Simulation summary

Q: What does DFT (PBE) give for tetragonal Cu3Pt2Fe2 (I4/mmm)?
A: The volume per atom is 13.2 Å3/atom.

Task: estimate the DFT-LDA result for orthorhombic SnAsGe2 (Pmm2).
Answer: volume per atom 20.6 Å3/atom

Task: estimate the DFT-LDA result for rock-salt LiH (-1.5% uniaxial deformation along [110]).
Answer: frequency of the lowest Γ-point optical mode (negative values denote imaginary frequencies) 645.8 cm-1

Q: What does DFT (PBEsol) give for tetragonal Si5C3Ge2 (I-4m2) (under biaxial strain of +1.6% in the (001) plane) (remark: doubtful)?
A: The energy difference ΔE with respect to the unstrained lattice is 4.022 meV atom⁻¹.

In experiments on PdFe (CuAuI type, P4/mmm), the ordered moment is 2.85 μB (for Fe).
Task: estimate the DFT (PBEsol) result for rhombohedral PdFe (R-3m).
Answer: electronic density of states near the Fermi level (within about 0.2 eV) 0.844 states/eV per atom, mean magnitude of the group velocity on the Fermi surface 3.901 10⁵ m/s, DOS spin polarization near EF -67.33 % and largest single-site spin moment (m_max) 2.862 μ_B

Task: estimate the PET-OMat-S (machine-learned potential) result for monoclinic Ni2Pt2GeSi3 (Pm).
Answer: VRH shear modulus G 56.24 GPa and polycrystalline Young's modulus (Hill) 150.7 GPa

Task: estimate the DFT (PBEsol) result for K2BiSbF12 (Cmmm).
Answer: cell length a 7.487 Å, cell length c 9.877 Å, calculated density 3.749 g/cm^3 and mean nearest-neighbor separation 2.042 Å

Task: estimate the HSE06@PBE result for rhombohedral Sn3ZrS8 (R-3m) (under biaxial strain of -0.75% in the (0001) plane).
Answer: calculated minimum direct energy gap 1.552 eV

When unstrained RuAs2 (Pnnm) is measured, the volume is 16.61 Å³/atom (diffraction).
Q: What does SevenNet-0 (machine-learned potential) give for marcasite-type RuAs2 (+0.5% uniaxial deformation along [010])?
A: The volume per atom is 17.3 Å3/atom.

Task: estimate the WC result for trigonal NbMnP2 (P-3m1).
Answer: electronic density of states near the Fermi level (within about 0.2 eV) 0.571 states/eV per atom, mean magnitude of the group velocity on the Fermi surface 3.146 10⁵ m/s, DOS spin polarization near EF -14.24 % and largest single-site spin moment (m_max) 2.080 μ_B

When AlCuS2 (I-42d) is measured, the volume is 18.38 Å³/atom (diffraction).
Task: estimate the DFT (PBE) result for chalcopyrite AlCuS2 (I-42d).
Answer: volume per atom 18.8 Å3/atom

Q: What does HSE06 hybrid DFT give for tetragonal ordered Sn0.125Ge0.125Si0.75 (P-42m)?
A: The calculated band gap is 0.67 eV.